Simulation summary

With PBEsol, we obtain for TiNb$_2$Ru$_3$ (P4/mmm) a density of states within about 0.2 eV of the Fermi energy of 0.947 states/eV per atom, a Voigt–Reuss–Hill shear modulus of 76.99 GPa, a polycrystalline Young's modulus (Hill) of 209.4 GPa, an elastic stiffness c11 of 360.2 GPa, an elastic stiffness c12 of 172.9 GPa and an elastic stiffness c13 of 212.1 GPa.
Calculations on YRu$_2$Si$_2$ (I4/mmm) (at the lattice parameters of LaRu$_2$Si$_2$) with LDA yield a density of states within about 0.2 eV of the Fermi energy of 0.514 states/eV per atom.
Calculations on AuGa2 (Fm-3m) (on the lattice of PtGa2) with PBEsol yield a density of states within about 0.2 eV of the Fermi energy of 0.269 states/eV per atom, an average electron speed at the Fermi level of 11.71 10⁵ m/s, a Voigt–Reuss–Hill shear modulus of 17.76 GPa, a polycrystalline Young's modulus (Hill) of 51.01 GPa, an elastic stiffness c11 of 147.6 GPa and an elastic stiffness c12 of 126.5 GPa.
Calculations on ditantalum silicide (Ta$_2$Si) (I4/mcm) with PBEsol yield a density of states within about 0.2 eV of the Fermi energy of 0.556 states/eV per atom, an intraband plasma frequency ω$_p$ (isotropic average) of 3.371 eV, an intraband plasma frequency ω$_p$ (E ∥ ab) of 3.089 eV, an intraband plasma frequency ω$_p$ (E ∥ c) of 3.873 eV, a directionally averaged resistivity–mean free path product of 18.33 10⁻¹⁶ Ω m² and a ρλ figure of merit for basal-plane transport of 19.85 10⁻¹⁶ Ω m².
Calculations on rutile iridium(IV) oxide (+1.6% isotropic strain within the (001) plane) with PW91 yield a density of states within about 0.2 eV of the Fermi energy of 0.498 states/eV per atom.
Calculations on full-Heusler LiIrGa$_2$ (P = 9 GPa) with optB88-vdW yield a density of states within about 0.2 eV of the Fermi energy of 0.363 states/eV per atom and an average electron speed at the Fermi level of 8.523 10⁵ m/s.
Calculations on MgAg$_2$In (Fm-3m) with vdW-DF-C09 yield a density of states within about 0.2 eV of the Fermi energy of 0.209 states/eV per atom and an average electron speed at the Fermi level of 13.89 10⁵ m/s.
With vdW-DF2, we obtain for Na (Im-3m) (-1% biaxial strain in the (110) plane) a density of states within about 0.2 eV of the Fermi energy of 0.422 states/eV per atom, an average electron speed at the Fermi level of 11.53 10⁵ m/s, an intraband plasma frequency ω$_p$ (isotropic average) of 6.289 eV, a directionally averaged resistivity–mean free path product of 13.72 10⁻¹⁶ Ω m², an elastic strain energy of 0.089 meV atom⁻¹ and a direction-averaged in-plane stress σ$_{ip}$ (positive for tension) of -0.117 GPa. Measurements on unstrained Na (Im-3m) find a plasma energy of 5.7 eV (Drude fit to optical data).
With PBEsol, we obtain for blue gold (AuIn$_2$) (P = 4 GPa) a density of states within about 0.2 eV of the Fermi energy of 0.324 states/eV per atom, an average electron speed at the Fermi level of 11.78 10⁵ m/s, a Voigt–Reuss–Hill shear modulus of 25.02 GPa, a polycrystalline Young's modulus (Hill) of 68.96 GPa, an elastic stiffness c11 of 121.4 GPa and an elastic stiffness c12 of 80.60 GPa.
With PBE, we obtain for α-Sn (Fd-3m) (+2% uniaxial strain along [111], other dimensions held) a density of states within about 0.2 eV of the Fermi energy of 0.086 states/eV per atom, an elastic strain energy of 3.066 meV atom⁻¹ and a longitudinal stress in uniaxial tension (+) or compression (−) of 1.335 GPa.
With WC, we obtain for Ga$_3$Pt (Pm-3n) (at the lattice parameters of Ti$_3$Pt) a density of states within about 0.2 eV of the Fermi energy of 0.391 states/eV per atom.
With PBEsol, we obtain for Ni2AgSn (Fm-3m) a density of states within about 0.2 eV of the Fermi energy of 0.553 states/eV per atom, an average electron speed at the Fermi level of 6.270 10⁵ m/s, a Voigt–Reuss–Hill shear modulus of 34.19 GPa, a polycrystalline Young's modulus (Hill) of 95.72 GPa, an elastic stiffness c11 of 168.6 GPa and an elastic stiffness c12 of 154.1 GPa.
Calculations on RhPtIr$_2$ (P4/mmm) with PBEsol yield a density of states within about 0.2 eV of the Fermi energy of 1.194 states/eV per atom and an average electron speed at the Fermi level of 4.275 10⁵ m/s.
With r²SCAN, we obtain for NaTl-type lithium aluminide (uniaxial strain ε = -2% along [110]) a density of states within about 0.2 eV of the Fermi energy of 0.135 states/eV per atom, an elastic strain energy of 2.015 meV atom⁻¹ and a longitudinal stress in uniaxial tension (+) or compression (−) of -2.192 GPa.
With PBE, we obtain for Ti$_3$Sb (Pm-3n) a density of states within about 0.2 eV of the Fermi energy of 1.631 states/eV per atom.
With PBEsol, we obtain for Ti$_2$InC MAX phase a density of states within about 0.2 eV of the Fermi energy of 0.306 states/eV per atom.
With MS2, we obtain for WMo (P4/nmm) a density of states within about 0.2 eV of the Fermi energy of 0.497 states/eV per atom.
With PBEsol, we obtain for 4H-metallic silver (P6$_3$/mmc) a density of states within about 0.2 eV of the Fermi energy of 0.270 states/eV per atom, an average electron speed at the Fermi level of 13.64 10⁵ m/s, a Voigt–Reuss–Hill shear modulus of 35.79 GPa, a polycrystalline Young's modulus (Hill) of 97.71 GPa, an elastic stiffness c11 of 181.0 GPa and an elastic stiffness c12 of 107.8 GPa. In experiments on Ag (fcc, Fm-3m), the shear modulus is 30.3 GPa and the Young's modulus is 76 GPa (293 K).
With PBEsol, we obtain for C54 titanium disilicide (Fddd) (uniaxial strain ε = -0.75% along [010]) a density of states within about 0.2 eV of the Fermi energy of 0.362 states/eV per atom, an intraband plasma frequency ω$_p$ (isotropic average) of 5.176 eV, a directionally averaged resistivity–mean free path product of 12.07 10⁻¹⁶ Ω m², an elastic strain energy of 0.852 meV atom⁻¹ and a longitudinal stress in uniaxial tension (+) or compression (−) of -2.590 GPa. Experimentally, unstrained TiSi2 (Fddd) has a plasma energy of 4.2 eV (optical).
Calculations on WMoC$_2$ (Imm2) with r²SCAN yield a density of states within about 0.2 eV of the Fermi energy of 0.168 states/eV per atom, an average electron speed at the Fermi level of 5.543 10⁵ m/s, an intraband plasma frequency ω$_p$ (isotropic average) of 3.654 eV and a directionally averaged resistivity–mean free path product of 21.19 10⁻¹⁶ Ω m².
With vdW-DF-cx, we obtain for L12 PtCu$_3$ (remark: doubtful) a density of states within about 0.2 eV of the Fermi energy of 0.429 states/eV per atom and an average electron speed at the Fermi level of 5.524 10⁵ m/s.
Calculations on B19 WIr with r²SCAN yield a density of states within about 0.2 eV of the Fermi energy of 0.587 states/eV per atom, an average electron speed at the Fermi level of 6.035 10⁵ m/s, an intraband plasma frequency ω$_p$ (isotropic average) of 6.730 eV and a directionally averaged resistivity–mean free path product of 7.394 10⁻¹⁶ Ω m².
With WC, we obtain for VGa2 (P6/mmm) a density of states within about 0.2 eV of the Fermi energy of 0.721 states/eV per atom and an average electron speed at the Fermi level of 2.810 10⁵ m/s.
Calculations on Nb$_2$TaC$_3$ (P-3m1) (at the lattice parameters of Hf$_2$TaC$_3$) with PBE+SOC yield a density of states within about 0.2 eV of the Fermi energy of 0.350 states/eV per atom.